DFT results

With N12, we obtain for Mg$_{3}$Y$_{3}$Hg$_{3}$TlIn$_{2}$ (Imm2) (+2.25% shear strain between [010] and [001]) a calculated band gap of 0.0 eV. With DFT-HSE06, we obtain for intermetallic Sc$_{3}$Ag$_{2}$Hg (P4/mmm) a calculated band gap of 0.0 eV. Calculations on magnesium gold antimonide (MgAuSb) (F-43m) (-1% biaxial strain in the (001) plane) with DFT-r2SCAN yield a calculated band gap of 0.0 eV. Calculations on D019 Ni$_{3}$In (-1.6% uniaxial strain along [0001]) with DFT-HSE06 yield a calculated band gap of 0.0 eV. When unstrained Ni3In (P63/mmc) is measured, the band gap is 0 eV (a metal, no gap). With M11, we obtain for MnS$_{6}$F$_{2}$ (C2/m) (-2.4% biaxial strain in the (010) plane) a calculated band gap of 7.0 eV. With DFT-HSE06, we obtain for NbSnTeS2Se (Cm) a calculated band gap of 0.0 eV. Calculations on nickel tungsten phosphide (NiWP$_{2}$) (P6$_{3}$/mmc) with DFT-HSE06 yield a calculated band gap of 0.0 eV. With TM, we obtain for Ga2AlB2P5 (R3m) a calculated band gap of 0.7 eV.